DFT results

| Compound | Symmetry | System | Theory | Remark | Result | measured |
|---|---|---|---|---|---|---|
| MgSn2O5 | Cmcm, orthorhombic | - | r2SCAN+rVV10 | - | average volume per atom 12.9 Å^3/atom | - |
| Cu2CdSiSeS3 | Pmn21 | - | r2SCAN | - | net spin moment 0.00 μ_B/atom | - |
| LiNb2O5 | Cmcm, orthorhombic | - | MPB, on r2SCAN with the gap of HSE06 | the shortest wavelength that was tried | shortest wavelength with anomalous dispersion in a waveguide 2174 nm | - |
| defect chalcopyrite ZnGa2S4 | - | temperature: 300, grain: 20, mass of: S, mass: 67.0 | Boltzmann equation in the hybrid HSE06, with S's mass set to 67 | - | κC/(κP + κC) at T = 300 K (phonon BTE, HSE06, mass substitution on one element) 1.00 %; Γ_4ph/Γ_total of heat-carrying modes (300 K, BTE, HSE06, modified mass for one element) 8.0 %; phonon mean free path at 50% cumulative lattice thermal conductivity at 300 K (BTE, HSE06, one element's mass changed) 121.5 nm; a-axis phonon thermal conductivity κph at T = 300 K from HSE06 Boltzmann transport with one element's mass artificially changed 10.35 W/(m·K); BTE-calculated LTC along the b axis at 300 K using the HSE06 hybrid functional with one element assigned a different mass 10.35 W/(m·K); c-axis lattice thermal conductivity κl at T = 300 K from Boltzmann transport with the HSE06 hybrid functional and a modified mass for one element 14.78 W/(m·K) | - |
| Ca6Pt5 | Immm, orthorhombic | - | r2SCAN | - | density ρ 8.09 g/cc; formation energy ΔEcp relative to the most competing phases 38 meV/atom; cohesive energy (E_coh) 4.63 eV atom⁻¹; electronic DOS g(EF) 0.27 per eV per atom | - |
| roaldite (Fe4N) | - | (110) surface | r2SCAN | - | surface energy 2.13 J/m² | - |
| ordered Ba0.5Sr0.5O | R-3m, rhombohedral | - | r2SCAN | - | net spin moment 0.00 μ_B/atom | - |
| Na4TeO5 | P-1, triclinic | - | r2SCAN | - | average volume per atom 12.1 Å^3/atom | volume 11.88 Å³/atom (diffraction) |
| Ag2CuAsS4 | I-4, tetragonal | (101) surface | r2SCAN+rVV10 | - | surface energy 0.45 J/m² | - |
| Mg6Ir | Cmcm, orthorhombic | - | Eliashberg theory (on r2SCAN's linear response, with PBEsol's spin-orbit correction) | - | γ (r2SCAN, with SOC correction if any) 9.83 mJ/(mol K²); Tc (anisotropic Eliashberg, r2SCAN, any SOC correction included) 0.0 K; electron-phonon coupling strength 0.33; superconducting Tc within the isotropic approximation to Eliashberg theory 0.0 K; product λ⟨ω²⟩ of EPC constant and mean square phonon frequency in r2SCAN, with any SOC correction 136 meV²; α²F-weighted log-average phonon energy from r2SCAN, including any correction for SOC 14.8 meV | - |
| Hf3As2 | Pnma, orthorhombic | - | r2SCAN | - | net spin moment 0.00 μ_B/atom | - |
| ordered InSb0.25P0.75 | Amm2, orthorhombic | - | r2SCAN+rVV10 | - | shear modulus of elasticity 30 GPa; Young modulus 77 GPa | - |
| orthorhombic SiP | Cmc21 | - | r2SCAN+rVV10 | - | density ρ 2.36 g/cc; formation energy ΔEcp relative to the most competing phases -43 meV/atom; cohesive energy (E_coh) 4.35 eV atom⁻¹ | density 2.4 g/cm³ (powder) |
| HfNbFe4 | F-43m, cubic | (211) surface | r2SCAN | - | surface energy 2.70 J/m² | - |
| La3AlS6 | Cmc21 | - | Boltzmann equation in r2SCAN | - | off-diagonal share of the lattice thermal conductivity at 300 K from r2SCAN Boltzmann transport 5.81 %; κph anisotropy ratio (max/min, 300 K, r2SCAN-BTE) 1.46; lowest directional κL at 300 K (r2SCAN, phonon BTE) 2.40 W/(m·K); r2SCAN BTE mode-averaged phonon linewidth normalized by frequency at 300 K 1.69 %; average lattice thermal conductivity at 300 K from the Boltzmann transport equation with r2SCAN 2.97 W/(m·K) | - |
| SrAu2Sb2 | P21/m, monoclinic | - | r2SCAN+rVV10 | - | shear modulus of elasticity 19 GPa; Young modulus 52 GPa | - |
| Y3RuO7 | C2221, orthorhombic | - | r2SCAN | - | K0 147 GPa | - |
| Hf3N | R-3c, rhombohedral | (0001) surface | r2SCAN | - | electron work function 4.48 eV | - |
| CaTbRuH6 | F-43m, cubic | - | HSE06 | 4f moments left out | net spin moment 0.00 μ_B/atom | - |
| ilmenite-type MnSnO3 | - | temperature: 300, mass of: Sn, mass: 47.9 | Boltzmann equation in r2SCAN, with Sn's mass set to 47.9 | - | mean phonon Γ/ω at 300 K (r2SCAN BTE, atomic mass of one species altered) 2.00 %; coherence fraction κC/(κP + κC) at 300 K from r2SCAN BTE calculations with one element's mass modified 4.75 %; four-phonon contribution to the total scattering rate of heat-carrying phonons at 300 K with one element's mass modified (BTE, r2SCAN) 7.8 %; mean free path above which phonons carry half of the heat at 300 K (Boltzmann transport equation, r²SCAN, altered mass for one element) 46.3 nm | - |
| CaCu4P2 | R-3m | (0001) surface | r2SCAN | - | surface energy 1.01 J/m² | - |
| Fe4Ni | R-3m, rhombohedral | - | r2SCAN | - | theoretical band gap Eg 0.00 eV | - |
| half-Heusler TiPtGe | F-43m, cubic | - | Boltzmann equation in the hybrid HSE06 | - | wave-like tunneling fraction of κL at 300 K from the Boltzmann transport equation with HSE06 0.83 %; lattice thermal conductivity anisotropy ratio κ_max/κ_min at 300 K (BTE, HSE06) 1.00; lowest principal lattice thermal conductivity (LTC) at 300 K from an HSE06 phonon BTE calculation 30.16 W/(m·K); mean relative phonon linewidth at 300 K (BTE, HSE06) 0.36 %; directionally averaged HSE06 κL at 300 K 30.16 W/(m·K) | - |
| TaCoB2 | Pnma | (001) surface, no spin | r2SCAN | - | electron work function 4.81 eV | - |